{"compound": "ZrS₂Br₂", "space_group": "C2/m, no. 12", "method": "BEEF-vdW", "theoretical direct gap E_g,dir [eV]": 1.551}
{"compound": "KLuTe₂", "space_group": "R3̄m, no. 166", "method": "r²SCAN", "volume [A^3/atom]": 34.4}
{"compound": "CaGa2Se4", "space_group": "Cccm", "expt.": "CaGa2Se4 (Fddd): volume 25.00 Å³/atom (diffraction)", "method": "r²SCAN", "volume [A^3/atom]": 25.5}
{"compound": "L12 Pt₃Sn", "space_group": "Pm3̄m, no. 221", "method": "r²SCAN", "average DOS within approximately ±0.2 eV of the Fermi level [states/eV per atom]": 0.291, "avg. Fermi velocity v_F [10⁵ m/s]": 3.206}
{"compound": "TlIn₄I₂Br₃", "space_group": "Imm2, no. 44", "method": "PET-MAD-S 1.6 (machine-learned potential)", "volume [A^3/atom]": 38.6}
{"compound": "SiGe", "space_group": "R-3m", "system": "+3% biaxial strain in the (11-20) plane, other dimensions held", "method": "r²SCAN", "lowest optical-branch frequency at the BZ center (negative for an imaginary mode) [1/cm]": 61.73}
{"compound": "AgFeO₂", "space_group": "I4̄2d, no. 122", "expt.": "AgFeO2 (3R delafossite, R-3m): highest zone-centre phonon 645 cm⁻¹ (single crystal, 300 K, Raman spectroscopy)", "method": "HISS", "remark": "without LO-TO splitting", "maximum zone-center phonon frequency (no LO-TO splitting) [1/cm]": 757}
{"compound": "MoBr3", "space_group": "R-3c", "expt.": "MoBr3 (phase not stated): density 4.89 g/cm³", "method": "HSE", "remark": "not the ground state", "calculated density [g/cm^3]": 5.130, "average nearest-neighbor distance ⟨d_NN⟩ [Å]": 2.611, "unit-cell parameter a [Å]": 6.518, "unit-cell edge length c [Å]": 17.72, "⟨d⟩ from the Br site to its 2 NNs [Å]": 2.611}